Computed values

compound; symmetry; system; method; result; experiment
full-Heusler Ru₂VGe; -; on the r2SCAN structure; RPA; formation enthalpy -0.42 eV atom⁻¹; -
orthorhombic ZnSb; Pbca; -; vdW-DF3-opt2; cell volume per atom 24.6 Å^3/atom; volume 24.41 Å³/atom (diffraction)